Computed values

r2SCAN gives Ru3MoZr2Si3 in Amm2, No. 38 a volume of 15 Å³/atom.
r2SCAN predicts that lanthanum monoxide in Fm-3m, No. 225 has a volume of 17 Å³/atom.
PBE+U predicts that Bi4ZrGd in Pnnm, No. 58 has a volume of 30 Å³/atom.
vdW-DF-cx gives GaAgCo in P3m1, No. 156 (alternating spin-up and spin-down (0001) planes) a volume of 14 Å³/atom.
PBE gives ordered Ta0.5Nb0.5N in P3m1, No. 156 a volume of 13 Å³/atom.
PBEsol predicts that Al2GaInSb4 in P3m1, No. 156 (-3% (0001) biaxial strain) has a volume of 29 Å³/atom.
PET-OMAD-S (machine-learned potential) gives NiCoSi2 in Pmc2_1, No. 26 (+3% (010) biaxial strain) a volume of 12 Å³/atom.
PBE+D3(BJ) gives Cd2I3Cl in R-3m (+1.6% biaxial strain in the (0001) plane) a volume of 34 Å³/atom.
LDA predicts that SnHfO4 in Pm, No. 6 has a volume of 11 Å³/atom.
EAM (force field) gives Ni2Cu3Al2 in R3m (-3% biaxial strain in the (0001) plane) (remark: doubtful: it relaxed to a cell whose proportions differ from the given one's by over 8%) a volume of 12 Å³/atom.
MACE-MPA-0 (machine-learned potential) predicts that bismuth(III) oxide in P-42_1c, No. 114 has a volume of 19 Å³/atom. Measurements on Bi2O3 (P-421c) find a volume of 16.88 Å³/atom (diffraction).
PBEsol predicts that ordered GaP0.5As0.5 in P3m1, No. 156 has a volume of 21 Å³/atom.
PBEsol gives lanthanum yttrium oxide in P-3m1, No. 164 a volume of 15 Å³/atom.
GFN1-xTB (tight binding) predicts that MoWS2Se2 in P-6m2, No. 187 (remark: doubtful: it relaxed to a cell whose proportions differ from the given one's by over 8%) has a volume of 18 Å³/atom.
PBEsol gives manganese gallium nitride in Pm-3m, No. 221 a volume of 10 Å³/atom. As measured, Mn3GaN (Pm-3m) has a volume of 11.85 Å³/atom (diffraction).
PET-OMat-S (machine-learned potential) predicts that L12 Pt3Mn in Pm-3m, No. 221 (at a pressure of 12 GPa) has a volume of 14 Å³/atom. In the lab, Pt3Mn (Pm-3m) at ambient pressure shows a volume of 14.83 Å³/atom (diffraction).